{"formula": "C14H16Cu2N8S4", "sg": "P-1, No. 2", "xc": "HSE06+D3(BJ)", "computed energy gap [eV]": 2.21}
{"formula": "zinc-blende BeS", "sg": "F-43m", "case": "+1% biaxial strain in the (001) plane", "xc": "vdW-DF3-opt2", "computed energy gap [eV]": 2.95, "experiment": "unstrained BeS (F-43m): band gap 5.5 eV"}
{"formula": "hafnium nitride", "sg": "P63/mmc, No. 194", "case": "-2.25% [0001] uniaxial strain", "xc": "HSE06 hybrid DFT", "computed energy gap [eV]": 0.00, "experiment": "unstrained HfN (Fm-3m): band gap 0 eV (a metal, no gap)"}
{"formula": "Ga4 O8 Ti1", "sg": "C2/m, No. 12", "case": "sheared by +4.5% between the [001] and [010] axes", "xc": "DFT (PBEsol)", "computed energy gap [eV]": 2.50}
{"formula": "aluminum monoxide", "sg": "P41212, No. 92", "case": "cell parameters taken from GaO", "xc": "DFT-LDA", "computed energy gap [eV]": 3.12}
{"formula": "Ni1 Pt3 Te8", "sg": "R-3m, No. 166", "case": "cell parameters taken from Pt3NiSe8", "xc": "HSEsol", "computed energy gap [eV]": 0.00}
{"formula": "Nb3 Te8 V1", "sg": "P-6m2, No. 187", "xc": "DFT (PBEsol)", "computed energy gap [eV]": 0.00}
{"formula": "As2 Ru2 Se1 Te1", "sg": "P-1, No. 2", "case": "under 6 GPa", "xc": "r2SCAN0", "computed energy gap [eV]": 2.54}
{"formula": "Li1 O6 Ru1 Sc2", "sg": "C2/m, No. 12", "xc": "r2SCAN meta-GGA", "computed energy gap [eV]": 0.56}
{"formula": "CsLuCl2Br2", "sg": "R3m", "case": "at 1 GPa", "xc": "HSE06@PBE", "computed energy gap [eV]": 5.66}
{"formula": "Au4 Ge4 La3 Y1", "sg": "C2/m, No. 12", "xc": "HSE06 hybrid DFT", "computed energy gap [eV]": 0.00}
{"formula": "Cd3 Mg1 S1 Se3", "sg": "P3m1, No. 156", "case": "ε_biax = -3% in the (0001) plane", "xc": "BLYP", "computed energy gap [eV]": 0.89}
{"formula": "HgIn4Sb4S", "sg": "R3m", "xc": "DFT (PBEsol)", "computed energy gap [eV]": 0.00}
{"formula": "Co3 Ni4 Ru1 Si4", "sg": "P-1, No. 2", "case": "(100)-plane biaxial strain: +2%, cell clamped out of plane", "xc": "HSE06 hybrid DFT", "computed energy gap [eV]": 0.00}
{"formula": "HfNbTaTiC4", "sg": "P-1", "case": "-2.4% biaxial strain in the (100) plane", "xc": "HSE06 hybrid DFT", "computed energy gap [eV]": 0.00}
{"formula": "AgCd2InS4", "sg": "Cm", "xc": "N12", "computed energy gap [eV]": 0.49}
{"formula": "Rh1 Sn4", "sg": "P3121, No. 152", "xc": "HISS", "computed energy gap [eV]": 0.00}
{"formula": "Co3 Mo1 Ru6", "sg": "P3m1, No. 156", "xc": "PBEsol+DMFT", "computed energy gap [eV]": 0.00}
{"formula": "Ge4 Si7 Sn1", "sg": "P3m1, No. 156", "case": "ε_biax = +1.5% in the (0001) plane", "xc": "B1WC", "computed energy gap [eV]": 0.67}
{"formula": "In7 Te10", "sg": "R32, No. 155", "case": "ε_biax = +0.75% in the (0001) plane", "xc": "r2SCAN meta-GGA", "computed energy gap [eV]": 1.33}
{"formula": "Al3 Ga1 N2 P2", "sg": "P3m1, No. 156", "case": "(11-20)-plane biaxial strain: +1.5%, cell clamped out of plane", "xc": "HSE06 hybrid DFT", "computed energy gap [eV]": 0.00}
{"formula": "BaSiO3", "sg": "R-3m", "xc": "DFT (PBEsol)", "computed energy gap [eV]": 3.65}
{"formula": "Li4Co7O16", "sg": "P21", "xc": "HSE06 hybrid DFT", "computed energy gap [eV]": 1.89}
{"formula": "PbSn4S5", "sg": "R-3m", "case": "+1.2% uniaxial strain along [0001]", "xc": "DFT (PBEsol)", "computed energy gap [eV]": 0.00}
{"formula": "Co4 Ge1 Sc2 Sn1", "sg": "P4/nmm, No. 129", "xc": "DFT (PBEsol)", "computed energy gap [eV]": 0.00}
{"formula": "rhombohedral sulfur", "xc": "DSH", "computed energy gap [eV]": 4.25, "experiment": "S (orthorhombic, Fddd): band gap 2.6 eV"}
{"formula": "Co2 Cu1 Pt1", "sg": "Pmmm, No. 47", "xc": "HSE06 hybrid DFT", "computed energy gap [eV]": 0.00}
{"formula": "Pd1 V6 W1", "sg": "Cmmm, No. 65", "xc": "HSE06 hybrid DFT", "computed energy gap [eV]": 0.00}
{"formula": "Al1 B1 P1 Sb1", "sg": "Pmm2, No. 25", "xc": "DFT (PBEsol)", "computed energy gap [eV]": 0.00}
{"formula": "C2H4FNS", "sg": "P-1", "case": "at 3 GPa", "xc": "HSE06+D3", "computed energy gap [eV]": 3.86}
{"formula": "Au1 Cd1 Ti4", "sg": "Pmmn, No. 59", "xc": "HSE06 hybrid DFT", "remark": "doubtful: it relaxed to a cell whose proportions differ from the given one's by over 8%", "computed energy gap [eV]": 0.00}
{"formula": "FeSnPb", "sg": "Ima2", "case": "spins alternating (001) planes", "xc": "rMS-RPBEl", "computed energy gap [eV]": 0.00}